Calculated properties

compound & space group & functional & volume per atom [Å^3/atom] & expt. \\
\hline
CdSb6S8I4 & P-1 & r2SCAN+rVV10 & 29 & volume 28.40 Å³/atom (diffraction) \\
Pd6Ag5Au & Cmmm & r2SCAN meta-GGA & 16 & - \\
AgCu3Pd4O12 & Im-3 & r2SCAN meta-GGA & 10 & - \\
RbTaWO6 & Imma & r2SCAN meta-GGA & 15 & - \\
C11H24N2O4 & P1 & r2SCAN+rVV10 & 8 & volume 8.18 Å³/atom (150 K, diffraction) \\
LiAg5Br6 & P3m1 & r2SCAN+rVV10 & 27 & - \\
La3GdCu2O8 & P4mm & r2SCAN+U & 14 & - \\
K3TlIn2I6 & C2/m & r2SCAN+rVV10 & 42 & - \\
KSrYCl6 & P-31c & r2SCAN+rVV10 & 32 & - \\
V3TeI4Br3 & P1 & r2SCAN+U+rVV10 & 31 & - \\
Cs3TbF6 & Fm-3m & r2SCAN meta-GGA & 25 & volume 23.53 Å³/atom (diffraction) \\
La4Ag2In5 & P2/m & r2SCAN meta-GGA & 28 & - \\
Ni2PtCu5 & I4/mmm & r2SCAN meta-GGA & 12 & - \\
Ti4GeC2Se & P-6m2 & r2SCAN meta-GGA & 13 & - \\
Ag4SCl2 & P21/m & r2SCAN+rVV10 & 22 & - \\
TiCo6Al5 & Cmmm & r2SCAN meta-GGA & 12 & - \\